formula, symmetry, system, method, largest spin moment on one atom [μB], observed
monoclinic Sn4Ge3Si5, "Cm, No. 8", "neutral Si vacancy defect (site 1 of 5), 36-atom simulation cell", PBE0, 0.000, -
WV2MoO10, P-4, -, HSE06, 0.988, -
rhombohedral Fe3Li3TeO8, "R-3m, No. 166", -, PBEsol, 3.743, -
O3-type sodium chromium disulfide (11-20), "R-3m, No. 166", d_slab = 7.1 Å, LAK, 3.101, -
tetragonal ordered Ba0.5Sr0.5TiO3, "P4mm, No. 99", "Fe-for-Ti substitution (site 1 of 2), sublattice concentration 1/8", PBEsol, 1.628, -
tetragonal ordered BaHf0.5Zr0.5O3, "P4/mmm, No. 123", "K-for-Ba substitution, x_K = 25%", TPSS, 0.077, -
Rb2GeSe3, C2/m, "I substituting for Se (site 1 of 3), 5.56% I", optB88-vdW, 0.214, -
monoclinic VP2O7, "P21, No. 4", -, r2SCAN, 0.810, -
hexagonal YSm, "P-6m2, No. 187", -, PBEsol, 6.008, -
rock-salt scandium nitride, -, "neutral Sc vacancy defect, 32-atom simulation cell", PBEsol, 0.087, -
rhombohedral CrNaSSe (11-20), "R3m, No. 160", d_slab = 3.7 Å, PBE, 2.650, -
ilmenite CoTiO3, -, -, rSCAN, 2.656, "ordered moment = 3.08 μB (ilmenite, for Co, 1.5 K, neutron powder diffraction)"